DFT results

compound  symmetry  functional  remark  result  experiment
Ca16 Mo1 O48 V15  P-1  r2SCAN+U  the magnetic order is undecided  largest site-resolved magnetic moment 1.20 μ_B; volume magnetization μ<sub>0M</sub> 0.12 T; energy by which FM order is favored over the best competing order -3 meV per magnetic atom  -
As7 Bi24 Pt1 S48  P1  r2SCAN+rVV10  the magnetic order is undecided  largest site-resolved magnetic moment 0.34 μ_B; volume magnetization μ<sub>0M</sub> 0.01 T; energy by which FM order is favored over the best competing order -1 meV per magnetic atom  -
NaFe47Ge16  I4/mmm  r2SCAN  -  largest site-resolved magnetic moment 2.77 μ_B; volume magnetization μ<sub>0M</sub> 1.80 T; spin polarization ratio at the Fermi energy (absolute value) 3 %; energy by which FM order is favored over the best competing order 17 meV per magnetic atom  -
Na1 Ni2 O4  Pc  r2SCAN  the magnetic order is undecided  largest site-resolved magnetic moment 0.82 μ_B; volume magnetization μ<sub>0M</sub> 0.00 T; energy by which FM order is favored over the best competing order 0.0 meV per magnetic atom  -
Si4 Tc3 Zr2  C2/c  r2SCAN  the magnetic order is undecided  largest site-resolved magnetic moment 0.27 μ_B; volume magnetization μ<sub>0M</sub> 0.00 T; spin polarization ratio at the Fermi energy (absolute value) 0.00 %; energy by which FM order is favored over the best competing order -2 meV per magnetic atom  -
C2 Ca1 Co1  Amm2  r2SCAN  -  largest site-resolved magnetic moment 1.07 μ_B; volume magnetization μ<sub>0M</sub> 0.00 T; spin polarization ratio at the Fermi energy (absolute value) 0.00 %; energy by which FM order is favored over the best competing order -15 meV per magnetic atom  -
Ca7 In1 O48 Pd8 Te8  P1  r2SCANh  the magnetic order is undecided  largest site-resolved magnetic moment 0.57 μ_B; volume magnetization μ<sub>0M</sub> 0.01 T  -
Sc5 Te2  Cmcm  r2SCAN+rVV10  the magnetic order is undecided  largest site-resolved magnetic moment 0.46 μ_B; volume magnetization μ<sub>0M</sub> 0.08 T; spin polarization ratio at the Fermi energy (absolute value) 6 %; energy by which FM order is favored over the best competing order 0.0 meV per magnetic atom  -
S16 Sc1 W7  P-6m2  HSE06+D3  the magnetic order is undecided  largest site-resolved magnetic moment 0.34 μ_B; volume magnetization μ<sub>0M</sub> 0.00 T  -
Np3Ni8Zn  R3m  r2SCAN  -  largest site-resolved magnetic moment 3.39 μ_B; volume magnetization μ<sub>0M</sub> 0.02 T; spin polarization ratio at the Fermi energy (absolute value) 19 %; energy by which FM order is favored over the best competing order -14 meV per magnetic atom  -
Cr1 La1 O3  Pnma  HSE06  -  largest site-resolved magnetic moment 2.40 μ_B; volume magnetization μ<sub>0M</sub> 0.00 T; energy by which FM order is favored over the best competing order -62 meV per magnetic atom  ordered moment = 2.5 μB (orthorhombic perovskite, for Cr, neutron diffraction)
Cu1 O6 V2  P-1  r2SCANh  the magnetic order is undecided  largest site-resolved magnetic moment 0.72 μ_B; volume magnetization μ<sub>0M</sub> 0.11 T; energy by which FM order is favored over the best competing order 0.0 meV per magnetic atom  ordered moment = 0.72 μB (for Cu, assuming one of two possible magnetic structures, extrapolated to 0 K, by neutron diffraction, on a powder)